DFT results

Crystal; Symmetry; Case; lab value; Functional; Remark; Volume [Å3/atom]
NiSiP₂; P4̄m2, no. 115; -; -; r2SCAN-L; -; 16.8
PdFeOTe; P4/nmm, no. 129; -; -; MACE-MPA-0 (machine-learned potential); doubtful: this method may have relaxed the cell to another structure than the given one; 17.5
B4As3P; P-43m; -; -; GFN1-xTB (tight binding); -; 12.8
Ba₂TiSnO₆; Fm3̄m, no. 225; -; -; mBEEF; -; 13.5
rhombohedral moly disulfide; -; +1% uniaxial strain parallel to [11̄00]; unstrained MoS2 (R3m): volume = 17.61 Å³/atom (diffraction); r2SCAN+D3(BJ); -; 17.9
half-Heusler TiPtGe; F4̄3m, no. 216; -; -; GGA-PBEsol; -; 17.3
Sc₂PS; C2/m, no. 12; -; -; HSE; -; 18.1
ZrTi₂CuGa₂; I4/mmm, no. 139; -; -; BEEF-vdW; -; 16.4